| Compound | Space group | Case | experiment | Method | Remark | Result |
|---|---|---|---|---|---|---|
| MgLu2IrO6 | R-3 | - | - | DFT-PBEsol | - | cell volume per atom 11.6 A^3/atom |
| Pt4TeS3 | Pm | - | - | r2SCAN+rVV10 | - | formation energy from the elements -0.20 eV per atom |
| PbZn4Te5 | Imm2 | - | - | SG4 | - | cell volume per atom 30.7 A^3/atom |
| Rb2I2BrCl | P-1 | 2 + 2 superlattice | - | DFT (r2SCAN) | - | effective mass of electrons 0.94 m₀ |
| rhombohedral LAO | R-3c | -4.5% (0001) biaxial strain | - | DFT-PBEsol | - | total energy per atom referenced to zero strain 65.69 meV atom⁻¹; mean biaxial stress (tension positive) -23.44 GPa |
| PbTi2O5 | Pmmn | at 1.5 GPa | - | DFT (r2SCAN) | - | cell volume per atom 13.0 A^3/atom |
| LiFeHf2O6 | R3 | lattice parameters set to LiFeTi2O6 values | - | DFT-PBEsol | without LO-TO splitting | highest Γ-point phonon frequency 763 cm⁻¹ |
| HgGa2S2Se2 | C2 | - | - | PET-OMat-S (machine-learned potential) | - | cell volume per atom 25.4 A^3/atom |
| TiIrCoAl | F-43m | 4 GPa | - | SevenNet-l3i5 (machine-learned potential) | without LO-TO splitting | highest Γ-point phonon frequency 265 cm⁻¹ |
| K2Cd2OSe2 | C2/m | +1.5% biaxial strain in the (010) plane | - | r2SCAN+rVV10 | - | total energy per atom referenced to zero strain 1.960 meV atom⁻¹; mean biaxial stress (tension positive) 0.831 GPa |
| cesium azide | P4/mmm | - | - | SCAN | - | theoretical band gap 4.13 eV |
| BaSrZn2Sn2 | P-3m1 | - | - | PET-OMat-S (machine-learned potential) | - | lowest q = 0 optical phonon frequency ν_opt (minus sign if imaginary) 50.12 cm⁻¹ |
| PdAgC2 | R-3m | - | - | DFT-PBEsol | - | N(E) within ~0.2 eV of EF 0.470 states/eV per atom; mean Fermi speed 3.786 10⁵ m/s; polycrystalline shear modulus in the Voigt-Reuss-Hill approximation 31.61 GPa; Hill Young's modulus EH 89.24 GPa; elastic tensor component C11 182.4 GPa; elastic tensor component C12 134.6 GPa |
| Co2AlGe2 | P-3m1 | - | - | HSEsol+SOC | - | theoretical band gap 0.00 eV |
| B5P2AsBiSb | P1 | - | - | AFQMC | - | cohesive energy Ec 4.500 eV per atom |
| MgCdSc8Zr2 | I4/mmm | -0.8% (110) biaxial strain | - | hybrid DFT (HSE06) | - | theoretical band gap 0.00 eV |
| TaVPd10 | C2/m | lattice parameters set to HfTaPd10 values | - | DFT-PBEsol | - | lowest q = 0 optical phonon frequency ν_opt (minus sign if imaginary) 67.20 cm⁻¹ |
| Ag2ScBO4 | I-4 | - | - | hybrid DFT (HSE06) | - | theoretical direct gap Eg,dir 2.941 eV |
| Ca2HgNSb | P4/mmm | - | - | DFT-PBEsol | - | N(E) within ~0.2 eV of EF 0.279 states/eV per atom |
| GaAl3Sb4 | P3m1 | - | - | DFT (r2SCAN) | - | cell volume per atom 29.3 A^3/atom |
| YGaAl2N4 | P-42m | - | - | DFT-PBEsol | - | mass per unit volume 4.505 g/cm³; average nearest-neighbor distance ⟨dNN⟩ 1.970 Å; lattice parameter along the a axis 4.601 Å; cell length c 4.678 Å; mean Y-site bond distance (CN = 4) 2.172 Å |
| AgGaSe2O8 | C2/m | -2% (001) biaxial strain | - | DFT-PBEsol | - | cell volume per atom 13.2 A^3/atom |
| C15 YbCo2 | - | +3% biaxial strain in (001), no Poisson relaxation | - | DFT-PBEsol | - | net spin moment 0.92 μ_B/atom |
| Ba2Sc2P2N | I4/mmm | - | - | hybrid DFT (HSE06) | doubtful: it includes the strain energy of another functional's geometry | formation energy from the elements -1.45 eV per atom |
| PbSnTe2 | R3m | -1.2% uniaxial strain along [1-100] | unstrained Pb0.5Sn0.5Te (alloy, cubic rocksalt, Fm-3m): highest zone-centre phonon = 29.04 cm⁻¹ (5 K, inelastic neutron scattering) | HISS | without LO-TO splitting | highest Γ-point phonon frequency 147 cm⁻¹ |
| BAl4As4Sb | Imm2 | - | - | DFT (r2SCAN) | without LO-TO splitting | highest Γ-point phonon frequency 562 cm⁻¹ |
| Rh2PdZn3 | P4/mmm | at 4 GPa | - | BEEF-vdW | - | N(E) within ~0.2 eV of EF 0.419 states/eV per atom |
| In3Ga2P4Sb | R3m | -0.8% biaxial strain in the (0001) plane | - | hybrid DFT (HSE06) | - | total energy per atom referenced to zero strain 1.423 meV atom⁻¹; mean biaxial stress (tension positive) -1.148 GPa |
| Na4Au2PSb | Amm2 | - | - | DFT-PBEsol | without LO-TO splitting | highest Γ-point phonon frequency 320 cm⁻¹ |
| ZnIn4N4S | R3m | -1% biaxial strain in the (0001) plane | - | DFT (r2SCAN) | - | cell volume per atom 16.1 A^3/atom |
| PbSbO2Br | Cmcm | - | - | BEEF-vdW | - | formation energy from the elements -1.36 eV per atom |
| LiHg2TlSe2S2 | C2 | - | - | MACE-MPA-0 (machine-learned potential) | - | cell volume per atom 27.5 A^3/atom |